LiAlHf2O6 (P4/mmm)
functional: SevenNet-0 (machine-learned potential)
remark: without LO-TO splitting
ω_max(Γ): 810 cm^-1

PbSnZr2O6 (R3m)
functional: SevenNet-0 (machine-learned potential)
remark: without LO-TO splitting
ω_max(Γ): 740 cm^-1

wurtzite InAs (P6_3mc)
functional: DFT (PBE)
remark: without LO-TO splitting
ω_max(Γ): 201 cm^-1
measured: InAs (P63mc): highest zone-centre phonon = 217.2 cm⁻¹ (nanostructure, 78 K, Raman scattering)

zinc-blende AlAs (F-43m), biaxial ε∥ = +1%, (001) plane
functional: GFN1-xTB (tight binding)
remark: without LO-TO splitting
ω_max(Γ): 333 cm^-1
measured: unstrained AlAs (zinc blende, F-43m): highest zone-centre phonon = 363 cm⁻¹ (Raman)

Zn4Se3Te (Cm)
functional: SevenNet-0 (machine-learned potential)
remark: without LO-TO splitting
ω_max(Γ): 186 cm^-1

HfWN2 (Imm2)
functional: PET-OMat-S (machine-learned potential)
remark: without LO-TO splitting
ω_max(Γ): 551 cm^-1

LaAgAl3 (I4mm)
functional: PET-MAD-S 1.6 (machine-learned potential)
remark: without LO-TO splitting
ω_max(Γ): 319 cm^-1

KSbSe2 (P2/c), -4.5% biaxial strain in the (100) plane
functional: DFT (PBE)
remark: without LO-TO splitting
ω_max(Γ): 214 cm^-1